Q: What does DFT (PBEsol) give for hexagonal NiY2Ge3 (P6/mmm, No. 191) (-1.5% biaxial strain in the (11-20) plane)?
A: The atomic volume is 18.7 Å3/atom.

Q: What does hybrid DFT (HSE06) give for orthorhombic AgCuSc2Te4 (Ima2, No. 46)?
A: The E_f is -0.97 eV/atom.

Q: What does HISS give for cubic ordered Ta0.5Nb0.5W0.5Mo0.5 (F-43m, No. 216)?
A: The calculated bandgap energy is 0.00 eV.

Task: estimate the DFT (PBEsol) result for orthorhombic Al2ZrN (Cmmm, No. 65) (remark: doubtful).
Answer: average Fermi velocity 4.736 10⁵ m/s

Task: estimate the DFT (PBEsol) result for BaMgZn5P2 (P4/mmm).
Answer: D_calc 5.545 g cm⁻³, average nearest-neighbour interatomic distance 2.619 angstrom, unit cell dimension a 3.892 angstrom, cell length c 10.88 angstrom and mean distance between the Zn site and its first-shell neighbors 2.765 angstrom

Q: What does SCAN+rVV10 give for trigonal In2GeCl6 (P-3m1, No. 164)?
A: The atomic volume is 25.2 Å3/atom.

Task: estimate the WC result for trigonal NbSn2TiS8 (P3m1, No. 156).
Answer: electronic density of states near the Fermi level (within about 0.4 eV) 0.267 states/eV per atom

Task: estimate the DFT (LDA) result for orthorhombic NiBaO2 (Cmcm, No. 63) (+0.8% biaxial strain in the (100) plane) (remark: doubtful: the gap is so narrow that the bands may be inverted).
Answer: average electron effective mass 1.35 m_0

Task: estimate the DFT (r2SCAN) result for wolframite-type NiMoO4 (P2/c) (at 10 GPa).
Answer: atomic volume 10.0 Å3/atom

Task: estimate the DFT (r2SCAN) result for RuPt2Ni2Ga5 (P4mm) (at 6 GPa).
Answer: electronic density of states near the Fermi level (within about 0.2 eV) 0.361 states/eV per atom

Q: What does DFT (r2SCAN) give for rhombohedral CuAg3Se2 (R32, No. 155) (-1.5% biaxial strain in the (11-20) plane)?
A: The cell length c is 8.218 angstrom, the D_calc is 7.177 g cm⁻³, the average nearest-neighbour interatomic distance is 2.506 angstrom, the minimum first-shell distance around Se is 2.286 angstrom, the maximum distance from Se to its first-shell neighbors is 2.286 angstrom and the out-of-plane strain ε_⊥ for the (11-20) orientation is 2.104 %.
When unstrained Ag1.5Cu0.5Se (alloy, fcc, Fm-3m) is measured, the density is 7.9 g/cm³ (573 K, X-ray diffraction).

Q: What does MACE-MPA-0 (machine-learned potential) give for Lu2SbO2 (I4/mmm)?
A: The single-crystal elastic constant C44 is 22.61 GPa, the Hill-averaged Poisson ratio is 0.319, the longitudinal sound speed in the polycrystalline material is 4.014 km/s, the S-wave velocity of the polycrystalline material is 2.069 km/s and the elastic-constant Debye temperature T_D is 261.2 K.

Task: estimate the DFT (r2SCAN) result for trigonal WTa2Hf3N6 (P3m1, No. 156).
Answer: atomic volume 10.9 Å3/atom

Q: What does r2SCAN+D3(BJ) give for C2H8N4O3 (P21/c) (at 1.5 GPa)?
A: The maximum distance from H to its first-shell neighbors is 1.031 angstrom and the relative volume variation is -6.380 %.

Task: estimate the DFT (PBEsol) result for triclinic Ni7PdPt4 (P-1, No. 2).
Answer: E_f -0.04 eV/atom

Task: estimate the optPBE-vdW result for tetragonal Rh2Ir2ZrY3 (P4mm, No. 99) (remark: doubtful: it includes the strain energy of another functional's geometry).
Answer: E_f -0.90 eV/atom

Task: estimate the MS1 result for hexagonal MoNb2Ta2P5 (P-6m2, No. 187) (P-6m2 order with 7% unlike pairs).
Answer: calculated bandgap energy 0.00 eV

Q: What does vdW-DF3-opt2 give for cubic InZnScY (F-43m, No. 216)?
A: The electronic density of states near the Fermi level (within about 0.4 eV) is 0.724 states/eV per atom.

Task: estimate the PET-MAD-S 1.6 (machine-learned potential) result for monoclinic Ag3PtZn (Cm, No. 8).
Answer: atomic volume 16.2 Å3/atom

Q: What does SevenNet-0 (machine-learned potential) give for triclinic PtCrF6 (P-1, No. 2) (on the lattice of CuPtF6) (remark: doubtful)?
A: The bulk modulus K is 38 GPa.

Task: estimate the DFT (r2SCAN) result for monoclinic Ti4K2O9 (C2/m, No. 12) (remark: doubtful).
Answer: hole conductivity effective mass (directional harmonic mean) 5.036 m_0

Q: What does HSE12s give for NiAs-type AlAs (P63/mmc, No. 194)?
A: The calculated bandgap energy is 0.00 eV.
When AlAs (F-43m) is measured, the band gap is 2.2 eV (298 K).

Q: What does r2SCAN+rVV10 give for rhombohedral InPt3Sc4 (R-3m, No. 166)?
A: The electronic density of states near the Fermi level (within about 0.2 eV) is 0.555 states/eV per atom.

Q: What does PET-OMat-S (machine-learned potential) give for monoclinic MnLuOTe2 (C2/m, No. 12)?
A: The lowest zone-center optical phonon frequency (negative if imaginary) is 37.13 cm^-1.

Q: What does HSE12 give for BeCd2Te2Se (Cm) (on the lattice of BeZn2Te2Se)?
A: The calculated bandgap energy is 1.98 eV.

Task: estimate the DFT (PBEsol) result for orthorhombic CdPb2S2Se (Immm, No. 71).
Answer: relative energy vs. Imm2 ordering 4.274 meV atom⁻¹

Q: What does DFT (r2SCAN) give for monoclinic Ag2GeS3 (Cc, No. 9) (remark: doubtful: it includes the strain energy of another functional's geometry)?
A: The relative energy vs. Imm2 ordering is -20.91 meV atom⁻¹.

Task: estimate the hybrid DFT (HSE06) result for monoclinic Rb2Se5 (C2/m, No. 12) (on the lattice of K2Se5).
Answer: calculated bandgap energy 1.67 eV

Task: estimate the SevenNet-l3i5 (machine-learned potential) result for tetragonal Bi2MnSr (I-4m2, No. 119) (at 1.5 GPa).
Answer: atomic volume 29.2 Å3/atom
When Bi2MnSr (I4/mmm) at ambient pressure is measured, the volume is 30.32 Å³/atom (diffraction).

Task: estimate the DFT (LDA) result for tetragonal V5BaO8 (P4/m, No. 83).
Answer: electronic density of states near the Fermi level (within about 0.4 eV) 0.348 states/eV per atom

Q: What does rVV10 give for WMo2SnSe8 (P3m1)?
A: The E_f is -0.36 eV/atom.

Task: estimate the DFT (PBEsol) result for triclinic NbZnLaBaO6 (P1, No. 1).
Answer: calculated lowest direct bandgap 3.219 eV